First-principles data

At the GGA-PBE level, YCoSn4 (Cmmm, orthorhombic) shows a cell volume per atom of 23.4 Å³/atom. According to GGA-PBEsol, monoclinic RhBi2 has a cell volume per atom of 24.3 Å³/atom. When RhBi2 (P21/c) is measured, the volume is 24.14 Å³/atom (diffraction). At the PET-OMat-S (machine-learned potential) level, Pd2Co3 (R-3m, rhombohedral) (ε_biax = +1.6% in the (001) plane) shows a cell volume per atom of 13.2 Å³/atom. According to MACE-MPA-0 (machine-learned potential), TiSi2O6 (C2, monoclinic) has a cell volume per atom of 15.2 Å³/atom. According to GGA-PBEsol, 6H-SiC (P63mc) has a cell volume per atom of 10.4 Å³/atom. Experimentally, it has a volume of 10.36 Å³/atom (6-layer polytype, diffraction). At the GGA-PBE level, PbSnSSe (R3m, rhombohedral) (at 1 GPa) shows a cell volume per atom of 26.8 Å³/atom. According to GGA-PBE, InGa5P6 (Cm, monoclinic) has a cell volume per atom of 22.2 Å³/atom. At the GGA-PBE level, ErNdFe12P7 (P-6, hexagonal) shows a cell volume per atom of 12.2 Å³/atom. At the MACE-MPA-0 (machine-learned potential) level, Au2In5 (I4/mmm) (at 8 GPa) shows a cell volume per atom of 21.3 Å³/atom. According to WC, In3Sn (C2/m, monoclinic) has a cell volume per atom of 26.4 Å³/atom. According to GGA-PBEsol, CaHgBi (P-62m, hexagonal) has a cell volume per atom of 28.9 Å³/atom. At the SevenNet-0+D3(BJ) (machine-learned potential) level, MoSSe (P-6m2, hexagonal) shows a cell volume per atom of 18.6 Å³/atom. At the GGA-PBE level, zinc-blende AlAs shows a cell volume per atom of 23.5 Å³/atom. In the lab, it shows a volume of 22.67 Å³/atom (diffraction). At the PET-MAD-S 1.6 (machine-learned potential) level, Nb2CSi (Pmmn) (at 12 GPa) shows a cell volume per atom of 13.3 Å³/atom. According to GGA-PBEsol, CdI2-type RhTe2 has a cell volume per atom of 23.4 Å³/atom. In experiments on RhTe2 (Pa-3), the volume is 22.27 Å³/atom (diffraction). At the MACE-MPA-0 (machine-learned potential) level, LaSmCuO4 (I4mm, tetragonal) shows a cell volume per atom of 14.0 Å³/atom.